First-principles data

| Crystal | Space group | Functional | Remark | Volume per atom [Å3/atom] | experimental value |
|---|---|---|---|---|---|
| Rb (elemental rubidium) | Im-3m | SevenNet-0 (machine-learned potential) | doubtful: the result may have an error that comes from the set-up or the analysis | 102.5 | volume = 88.23 Å³/atom (77 K, diffraction) |